8H-ZnS, -3.6% (10-10) biaxial strain; DFT-HSE06 (remark: without LO-TO splitting); top zone-centre optical mode: 360 cm⁻¹ [experimental value: unstrained ZnS (F-43m): highest zone-centre phonon 277 cm⁻¹ (Raman scattering at room temperature)]